DFT results

hexagonal Pb₃Ti₅ [P6₃/mcm, No. 193]
functional: r2SCAN
atomic volume: 20 Å3/atom

Ti7MnB8 [Cm]
functional: SCAN+rVV10
DOS within ~0.4 eV of EF: 0.412 states/eV per atom

tetragonal NiAg₂Co₂ [I4mm, No. 107]
functional: r2SCAN
remark: doubtful: it relaxed to a cell whose proportions differ from the given one's by over 8%
atomic volume: 14 Å3/atom

trigonal Pd₃Co₄Fe₃ [P3m1, No. 156]
functional: HSEsol
theoretical energy gap: 0.0 eV

TiV3Pb2Ge2 [P3m1]
functional: PET-OMat-S (machine-learned potential)
bulk modulus: 86 GPa

monoclinic NiPdPtCo [P2/m, No. 10]
functional: EAM (force field)
remark: without LO-TO splitting
maximum zone-center phonon frequency (no LO-TO splitting): 273 1/cm

tetragonal GaNi₃ [I4/mmm, No. 139], +0.75% uniaxial strain along [110]
functional: PBEsol
remark: doubtful: the average over energy may be far from the value at the Fermi level itself, and can even change the other way
DOS within ~0.2 eV of EF: 1.290 states/eV per atom

AgSnBi [I4mm]
functional: r2SCAN+rVV10
mass per unit volume: 9.696 g/cm3
mean nearest-neighbour distance: 3.047 Å

monoclinic Ru₂NbTa₃ [C2/m, No. 12]
functional: r2SCAN+SOC
DOS within ~0.4 eV of EF: 0.760 states/eV per atom

HfZr2Ru4Ge4 [Immm]
functional: r2SCAN+rVV10
ΔHf: -0.6 eV atom⁻¹

tetragonal Al₂CoRh₂FeMn₂ [P4̄m2, No. 115]
functional: PBEsol+DMFT
largest long-lived d-shell local moment in the paramagnetic state: 3.367 μB
max. instantaneous d moment: 3.572 μB

KAlZr2O6 [Pmmm]
functional: r2SCAN
mass per unit volume: 3.986 g/cm3
mean nearest-neighbour distance: 2.023 Å
lattice parameter a: 3.947 Å
b-axis lattice constant: 4.104 Å
unit-cell parameter c: 8.859 Å
average distance from the K site to its 8 nearest neighbors: 2.824 Å

tetragonal AgCo₂Ti₂ [P4/mbm, No. 127], on the lattice of Hf2Co2Ag
functional: r2SCAN+rVV10
DOS within ~0.2 eV of EF: 0.818 states/eV per atom

tetragonal ZnRuBa₂N [P4/mmm, No. 123]
functional: SevenNet-0 (machine-learned potential)
ΔHf: -0.2 eV atom⁻¹

orthorhombic Al₆NiCo₃ [Amm2, No. 38]
functional: PET-OMat-S (machine-learned potential)
bulk modulus: 143 GPa

FeCoAl2 [I41/amd]
functional: EAM (force field)
atomic volume: 13 Å3/atom

monoclinic VTaSi₆C₈ [Pm, No. 6], -3% uniaxial strain along [100]
functional: LAK
magnetic moment per atom: 0.1 μ_B/atom

K2GeF6 [P-3m1], -1.2% biaxial strain in the (0001) plane
functional: MACE-MPA-0 (machine-learned potential)
atomic volume: 15 Å3/atom
measured: unstrained K2GeF6 (P-3m1): volume 14.13 Å³/atom (diffraction)

trigonal Al₅InAs₃P₃ [P3m1, No. 156]
functional: HSE06
theoretical energy gap: 1.3 eV

trigonal W₂TaS₄Se₂ [P3m1, No. 156]
functional: SevenNet-l3i5 (machine-learned potential)
remark: doubtful: it includes the strain energy of another functional's geometry
ΔHf: -0.8 eV atom⁻¹

orthorhombic NbTaRb₂O₆ [Imm2, No. 44]
functional: HSE06+BSE
Eb^exc of the direct-exciton ground state: 0.466 eV
real part of the complex refractive index at 589 nm with excitonic effects: 2.255

Ag2In3Sn [C2/m]
functional: r2SCAN
DOS within ~0.2 eV of EF: 0.393 states/eV per atom

hexagonal AlB₂ (aluminum diboride) [P6/mmm, No. 191]
functional: vdW-DF3-opt2
remark: without LO-TO splitting
maximum zone-center phonon frequency (no LO-TO splitting): 970 1/cm
measured: highest zone-centre phonon 980 cm⁻¹ (hexagonal AlB2-type, Raman scattering)

BaMnAs [P4/nmm], on the lattice of BaMnP
functional: v2-sregTM
magnetic moment per atom: 0.6 μ_B/atom

trigonal CdBe₄S₅ [P3m1, No. 156]
functional: HSE06
theoretical energy gap: 2.1 eV

orthorhombic Sn₂Co₂Cu [Pmma, No. 51]
functional: TASK
DOS within ~0.2 eV of EF: 0.588 states/eV per atom
spin polarization near EF: -41.66 %
highest spin moment of any atom: 1.033 μB

orthorhombic In₃Sc₄Se [Cmmm, No. 65]
functional: PBEsol
theoretical energy gap: 0.0 eV

monoclinic HgZnCd₄Se₅Te [Cm, No. 8], +3% uniaxial strain along [001]
functional: r2SCAN
atomic volume: 29 Å3/atom

trigonal InB₅AsSb₅ [P3m1, No. 156]
functional: r2SCAN
ΔHf: 0.3 eV atom⁻¹

orthorhombic SnGaIrCa [Cmc2₁, No. 36], at 1 GPa
functional: r2SCAN
ΔV/V: -1.294 %

Ca2PdAu3In2 [P3m1]
functional: PBEsol+SOC
DOS within ~0.2 eV of EF: 0.477 states/eV per atom

orthorhombic MnMg₂Se₃ [Imm2, No. 44]
functional: PET-OMat-S (machine-learned potential)
remark: without LO-TO splitting
maximum zone-center phonon frequency (no LO-TO splitting): 275 1/cm